First-principles data

Q: What does DFT-PBE give for PbGe2Te3 (space group P-3m1, trigonal) (-0.5% (0001) biaxial strain)?
A: The V/N is 29.5 Å^3/atom.

Task: estimate the DFT-PBEsol result for WMoC (space group R3m, rhombohedral).
Answer: basal-plane resistivity scaling figure of merit (ρ0λ) 7.306 10⁻¹⁶ Ω m² and c-axis resistivity scaling figure of merit (ρ0λ) 11.48 10⁻¹⁶ Ω m²

Task: estimate the DFT-PBE result for ScAgO2 (space group P63/mmc, hexagonal).
Answer: a-axis length 3.241 Å, cell length c 12.46 Å, crystallographic density Dx 5.413 g/cc and average nearest-neighbor distance ⟨dNN⟩ 2.100 Å

Task: estimate the GW (G0W0 from PBEsol) result for HfNiSi (space group F-43m, cubic) ([001] axis strained uniaxially by +0.75%).
Answer: calculated energy band gap 1.22 eV

Task: estimate the DFT-PBEsol result for LiSbTe2 (space group P-3m1, trigonal) (-3% strain along the [0001] axis, no transverse cell relaxation).
Answer: E(ε) − E(0) 4.265 meV atom⁻¹ and uniaxial tensile stress (negative in compression) -1.668 GPa

Task: estimate the DFT-PBEsol result for VNb3N4 (space group R-3m, rhombohedral) (10 GPa).
Answer: electronic DOS in a window of about ±0.2 eV centered on the Fermi energy 0.558 states/eV per atom

Q: What does r²SCAN0 give for hexagonal ZnTe (space group P63mc, hexagonal)?
A: The calculated energy band gap is 3.38 eV.
Experiment gives ZnTe (P63mc) a band gap of 2.3 eV (nanostructure, micro-photoluminescence of single nanowires at room temperature).

Task: estimate the PBE+D3(BJ) result for TaSnSe4 (space group P-3m1, trigonal).
Answer: V/N 23.3 Å^3/atom

Q: What does PET-OMAD-S (machine-learned potential) give for CuAl3 (space group P4/mmm, tetragonal)?
A: The incompressibility is 91 GPa.

Task: estimate the DFT-PBEsol result for LuF3 (space group P-3m1, trigonal) (12 GPa) (remark: without LO-TO splitting).
Answer: maximum zone-center phonon frequency (no LO-TO splitting) 532 cm^-1
Experiment gives LuF3 (Pnma) at ambient pressure a highest zone-centre phonon of 528 cm⁻¹ (295 K, polarized Raman).

Task: estimate the LAK result for InGa2BAs4 (space group P3m1, trigonal).
Answer: electronic DOS in a window of about ±0.2 eV centered on the Fermi energy 0.042 states/eV per atom

Task: estimate the rev-vdW-DF2 result for SrSnS3 (space group R3m, rhombohedral) (1.5 GPa).
Answer: a-axis length 4.022 Å, cell length c 25.14 Å, crystallographic density Dx 4.278 g/cc, average nearest-neighbor distance ⟨dNN⟩ 2.744 Å, d_min(Sr–first shell) 2.807 Å and longest Sr bond length in the first coordination shell 3.063 Å

Task: estimate the MACE-MPA-0 (machine-learned potential) result for Hf3ZrO8 (space group P1, triclinic) (P1 configuration, 41% heteroatomic pairs).
Answer: V/N 11.9 Å^3/atom

Task: estimate the DFT-PBE result for PtPdSi2 (space group Cc) (+1% biaxial strain in the (010) plane).
Answer: V/N 15.4 Å^3/atom

Task: estimate the DFT (LDA) result for face-centered cubic Nb.
Answer: electronic DOS g(EF) 1.465 states/eV per atom and average electron speed at the Fermi level 5.374 10⁵ m/s

Task: estimate the DFT-PBEsol result for half-Heusler ScNiSb (space group F-43m, cubic) (remark: doubtful: the gap is so narrow that the bands may be inverted).
Answer: electron effective mass 0.80 m_e

Q: What does PBEsol+D3(BJ) give for alpha-cristobalite SiO2 (space group P41212)?
A: The structural energy difference relative to the Ama2 form is -5.32 meV atom⁻¹.

Task: estimate the DFT-PBEsol result for Ba2NbZrO6 (space group P4/mmm, tetragonal) (-1.5% (100) biaxial strain).
Answer: calculated energy band gap 0.00 eV

Task: estimate the SevenNet-l3i5+D3(BJ) (machine-learned potential) result for In3AlAs4 (space group P3m1, trigonal).
Answer: elastic constant C44 19.12 GPa

Task: estimate the DFT-PBE result for a sheet of CuGeO2 (on the lattice of CuSnO2).
Answer: average nearest-neighbor distance ⟨dNN⟩ 2.002 Å, thickness d from the bottommost to the topmost atom 1.311 Å and mean distance between the germanium site and the 4 closest atoms 2.155 Å

Q: What does revPBE give for Fe2Pt3Ni3 (space group Cmmm) (+3% uniaxial strain along [010])?
A: The electronic DOS in a window of about ±0.2 eV centered on the Fermi energy is 0.794 states/eV per atom, the near-EF spin polarization is -55.38 % and the largest single-site spin moment (m_max) is 3.180 μ_B.

Task: estimate the DFT-PBEsol result for B3P2As (space group I-4m2) (remark: without LO-TO splitting).
Answer: maximum zone-center phonon frequency (no LO-TO splitting) 783 cm^-1

Task: estimate the PBE+U result for V2SbO5 (space group I41/amd, tetragonal).
Answer: largest single-site spin moment (m_max) 1.850 μ_B

Q: What does DFT (LDA) give for WC-type MoN?
A: The V/N is 9.7 Å^3/atom.
In the lab, MoN (P63mc) shows a volume of 10.01 Å³/atom (diffraction).